{"formula": "dimagnesium silicide", "sg": "Fm-3m", "xc": "DFT-PBEsol", "mean atomic volume [Å^3/atom]": 21, "experimental value": "volume = 21.34 Å³/atom (diffraction)"}
{"formula": "CdZnSe2", "sg": "P3m1", "xc": "DFT-PBE", "mean atomic volume [Å^3/atom]": 26}
{"formula": "ZrNb2C", "sg": "P63/mmc", "xc": "PET-OMat-S (machine-learned potential)", "mean atomic volume [Å^3/atom]": 17}
{"formula": "hcp elemental magnesium", "sg": "P63/mmc", "case": "under 1 GPa", "xc": "PET-OMAD-S (machine-learned potential)", "mean atomic volume [Å^3/atom]": 22, "experimental value": "Mg (P63/mmc) at ambient pressure: volume = 23.79 Å³/atom (diffraction)"}
{"formula": "W2CSi", "sg": "P-6m2", "xc": "DFT-PBE", "mean atomic volume [Å^3/atom]": 13}
{"formula": "KPbAs", "sg": "P63/mmc", "xc": "PET-OMAD-S (machine-learned potential)", "mean atomic volume [Å^3/atom]": 35}
{"formula": "Na4ClF3", "sg": "Pm-3m", "xc": "DFT-PBEsol", "mean atomic volume [Å^3/atom]": 16}
{"formula": "SrMg2N2", "sg": "P-3m1", "case": "-1.6% uniaxial strain along [11-20]", "xc": "PET-MAD-S 1.6 (machine-learned potential)", "mean atomic volume [Å^3/atom]": 14}
{"formula": "GeSiC2", "sg": "P-4m2", "case": "-1% biaxial strain parallel to (100)", "xc": "DFT-PBEsol", "mean atomic volume [Å^3/atom]": 11}
{"formula": "copper", "xc": "EAM (force field)", "mean atomic volume [Å^3/atom]": 12, "experimental value": "volume = 11.81 Å³/atom (diffraction)"}
{"formula": "AlB2-type yttrium diboride", "sg": "P6/mmm", "xc": "PET-MAD-S 1.6 (machine-learned potential)", "mean atomic volume [Å^3/atom]": 12, "experimental value": "volume = 11.98 Å³/atom (diffraction)"}
{"formula": "wurtzite cadmium(II) selenide", "sg": "P63mc", "xc": "PET-MAD-S 1.6+D3(BJ) (machine-learned potential)", "mean atomic volume [Å^3/atom]": 28, "experimental value": "volume = 28.05 Å³/atom (diffraction)"}
{"formula": "Pb2Si", "sg": "Fm-3m", "xc": "DFT-PBEsol", "mean atomic volume [Å^3/atom]": 28}
{"formula": "platinum", "case": "ε_[110] = +1.5%, uniaxial", "xc": "DFT-PBEsol", "mean atomic volume [Å^3/atom]": 15, "experimental value": "unstrained Pt (Fm-3m): volume = 15.08 Å³/atom (diffraction)"}
{"formula": "potassium iodide", "sg": "Fm-3m", "case": "under 1 GPa", "xc": "PET-OMAD-S (machine-learned potential)", "mean atomic volume [Å^3/atom]": 40, "experimental value": "KI (Fm-3m) at ambient pressure: volume = 44.09 Å³/atom (diffraction)"}
{"formula": "KBa", "sg": "Pm-3m", "xc": "optB88-vdW", "mean atomic volume [Å^3/atom]": 65}
{"formula": "PtAg", "sg": "I41/amd", "xc": "DFT-PBEsol", "mean atomic volume [Å^3/atom]": 16}
{"formula": "hcp metallic silver", "xc": "DFT (r2SCAN)", "mean atomic volume [Å^3/atom]": 17, "experimental value": "volume = 17.81 Å³/atom (diffraction)"}
{"formula": "NbFeSb", "sg": "F-43m", "xc": "DFT (LDA)", "mean atomic volume [Å^3/atom]": 17}
{"formula": "L10 PdPt", "sg": "P4/mmm", "xc": "DFT (r2SCAN)", "mean atomic volume [Å^3/atom]": 15}
{"formula": "fluorite-type strontium dibromide", "xc": "PET-OMAD-S (machine-learned potential)", "mean atomic volume [Å^3/atom]": 32, "experimental value": "SrBr2 (P4/n): volume = 32.22 Å³/atom (diffraction)"}
{"formula": "galena (PbS)", "sg": "Fm-3m", "case": "+3% biaxial strain in the (001) plane", "xc": "LAK", "mean atomic volume [Å^3/atom]": 30, "experimental value": "unstrained PbS (Fm-3m): volume = 26.06 Å³/atom (250 K, diffraction)"}
{"formula": "rock-salt strontium monoselenide", "sg": "Fm-3m", "xc": "MS2", "mean atomic volume [Å^3/atom]": 31, "experimental value": "volume = 30.23 Å³/atom (diffraction)"}
{"formula": "wurtzite aluminum monophosphide", "sg": "P63mc", "xc": "GFN1-xTB (tight binding)", "mean atomic volume [Å^3/atom]": 22}